## hexagonal diamond Si [P63/mmc], -2% biaxial strain in the (11-20) plane
DFT (PBEsol) results
theoretical bandgap energy: 0.00 eV
lab value: unstrained Si (4-layer polytype, P63/mmc): band gap 1.2 eV (optical transmission)